At the PBE level, AlInPSb (P-4m2) (remark: doubtful: the gap is so narrow that the bands may be inverted) shows a direction-averaged hole mass mh (harmonic mean) of 0.105 m_e. At the PBEsol level, orthorhombic Ti2La2O7 (Cmc2_1) (sheared by +2.4% between the [010] and [100] axes) shows an electron effective mass of 1.42 m_e. At the optB88-vdW level, SnSbF (P-6m2) shows an average volume per atom of 22.1 Å3/atom. According to LDA, hexagonal NiS (+1.5% [1-100] uniaxial strain) has an average volume per atom of 12.5 Å3/atom. Experimentally, unstrained NiS (P63/mmc) has a volume of 13.60 Å³/atom (diffraction). At the PBE level, Mg2AgAu (Fm-3m) shows a ρ of 8.089 g/cm^3, a mean nearest-neighbor separation of 2.867 Å, a lattice parameter a of 6.621 Å and a mean distance between the magnesium site and the 8 closest atoms of 2.867 Å. According to PBE, Sn8AuPt (C222) ((010)-plane biaxial strain: -2.4%) has an elastic strain energy of 7.062 meV/atom and an avg. in-plane stress (+ = tension) of -2.192 GPa. At the SevenNet-0 (machine-learned potential) level, Cu3IrN (Pm-3m) shows a min. optical phonon freq. at Γ (imag. as negative) of 84.76 cm^-1. At the PBEsol level, GaInSc2N4 (Pmmm) (remark: without LO-TO splitting) shows a maximum zone-center phonon frequency (no LO-TO splitting) of 618 cm^-1. At the SevenNet-l3i5 (machine-learned potential) level, NiPtFeMn (Pmmm) shows an average volume per atom of 12.7 Å3/atom. At the PBEsol level, a freestanding sheet of NbSeI2 (in-plane εxx = εyy = +1.2%) shows an elastic strain energy of 2.009 meV/atom and a mean normal membrane stress (tension positive) of 0.630 N/m. At the SevenNet-l3i5 (machine-learned potential) level, SnZn2GeO6 (R3) (biaxially strained by -4.5% in the (0001) plane, cell otherwise fixed) shows an elastic strain energy of 70.64 meV/atom and an avg. in-plane stress (+ = tension) of -25.55 GPa. At the LDA level, AgAl (P3m1) (on the lattice of CoAl) shows a calculated band gap Eg of 0.00 eV. At the HSE06@PBE level, Sb4S2TeSeI4 (Pm) (+1.2% shear strain between [010] and [100]) shows a calculated min. direct gap of 1.649 eV. At the PBEsol level, SnZn2GeN4 (Pc) (uniaxial strain ∥ [100]: +2%, transverse dimensions constant) shows an elastic strain energy of 4.579 meV/atom and an applied uniaxial stress (σ > 0 for tension) of 6.084 GPa. According to MACE-MPA-0 (machine-learned potential), Ni3Fe2 (I4/mmm) has an enthalpy of formation of -0.05 eV atom⁻¹. At the PBE level, NiPd2CrB2 (C222) shows a largest local magnetic moment (spin contribution) of 3.520 Bohr magnetons. According to WC, chalcopyrite GaCuTe2 (I-42d) has a C33 of 78.70 GPa, a C44 of 35.14 GPa, a VRH Poisson's ratio of 0.300, a longitudinal wave speed cL in a polycrystal of 3.917 km/s, a speed of sound (shear waves, polycrystal) of 2.093 km/s and a θD from the mean sound velocity of 230.4 K. In the lab, it shows a longitudinal speed of sound of 3.98 km/s (roughly, by ultrasonic pulses), a transverse speed of sound of 2.115 km/s (polycrystal, ultrasonic pulse-echo) and a Debye temperature of 183 K (chalcopyrite). According to r2SCAN, Ta2O5 (Cm) has an enthalpy of formation of -3.06 eV atom⁻¹. Experimentally, Ta2O5 (β) has a formation enthalpy of -489 kcal/mol (powder, 298.15 K, combustion bomb calorimetry). According to MACE-MPA-0 (machine-learned potential), In4P2AsSb (P-4m2) ((001)-plane biaxial strain: +1.5%) has a min. optical phonon freq. at Γ (imag. as negative) of 47.98 cm^-1. At the PBE level, a sheet of InGaSe2 (remark: doubtful) shows an E_vac − E_VBM of 5.61 eV. According to revPBE, NiCo7Ta4 (C2/m) (remark: doubtful) has an enthalpy of formation of -0.20 eV atom⁻¹. At the r2SCAN level, HfO2 (P4_2/nmc) (remark: doubtful: two programs disagree under PBEsol) shows a direction-averaged hole mass mh (harmonic mean) of 1.267 m_e. At the PBE level, ordered Mg0.5Zn0.5O (P3m1) ((0001)-plane biaxial strain: +3.6%) shows an elastic strain energy of 17.09 meV/atom and an avg. in-plane stress (+ = tension) of 5.683 GPa. According to rVV10, ZnCd3O4 (I4mm) has an average volume per atom of 13.8 Å3/atom.